Q: What does SCAN give for C15 LuFe2 (spin-restricted)?
A: The density of states within about 0.2 eV of the Fermi level is 1.597 states/eV per atom.

Task: estimate the r2SCAN+D3(BJ) result for Sc2ReO5 [P4/n] (on the lattice of Y2ReO5) (remark: doubtful).
Answer: electron effective mass 1.74 m_e

Q: What does PW91 give for iridium monosilicide (IrSi) [Pm-3m]?
A: The volume is 14 Å³/atom.
As measured, IrSi (Pnma) has a volume of 13.99 Å³/atom (diffraction).

Q: What does PBE+rVV10L give for AuInCr4S8 [F-43m] (AFM stacking of FM (001) layers)?
A: The magnetic moment is 0.0 μB/atom.

Q: What does PET-OMat-S (machine-learned potential) give for LiMgP [P4/nmm] (remark: without LO-TO splitting)?
A: The highest zone-center phonon is 446 cm-1.

Task: estimate the r2SCAN result for NiFe [R-3m].
Answer: density of states within about 0.2 eV of the Fermi level 0.835 states/eV per atom, mean Fermi velocity 3.868 10⁵ m/s, spin polarisation near the Fermi level -67.81 % and largest spin moment on one atom 2.794 μB
Measurements on Fe0.5Ni0.5 (alloy, Fm-3m) find an ordered moment of 2.54 μB (single crystal, for Fe, 300 K, disordered, neutron scattering).

Task: estimate the PBE+D3(BJ) result for As2Se3 [C2/m] (+2% biaxial strain in the (100) plane).
Answer: lattice constant a 13.12 Å, lattice constant b 3.823 Å, lattice constant c 9.466 Å, density 5.451 g/cm³, mean distance to the nearest neighbour 2.534 Å and shortest distance from Se to its first shell of neighbours 2.454 Å
Measurements on As2Se3 (C2/m) find a = 13.37, b = 3.73, c = 9.31 Å (powder, diffraction, on the paper's own axes). Measurements on unstrained As2Se3 (amorphous, glass) find a density of 4.64 g/cm³.

Q: What does r2SCAN give for Li2NiInF7 [Imma]?
A: The magnetic moment is 0.0 μB/atom.

Task: estimate the PBEsol result for TiNbW2Co8 [P3m1] (+0.75% biaxial strain in the (11-20) plane).
Answer: strain normal to the (11-20) plane -0.548 %

Task: estimate the r2SCAN result for K2PdC2 [P-3m1] ((10-10)-plane biaxial strain: -2.25%) (remark: doubtful).
Answer: electron effective mass 0.36 m_e

Task: estimate the LDA result for 4H-zinc(II) sulfide [P63mc] ((0001)-plane biaxial strain: +3.6%).
Answer: volume 20 Å³/atom
As measured, unstrained ZnS (4-layer polytype, P63mc) has a volume of 19.81 Å³/atom (diffraction).

Q: What does PBE give for Hf4CN2 [Cmme]?
A: The density of states within about 0.4 eV of the Fermi level is 0.475 states/eV per atom.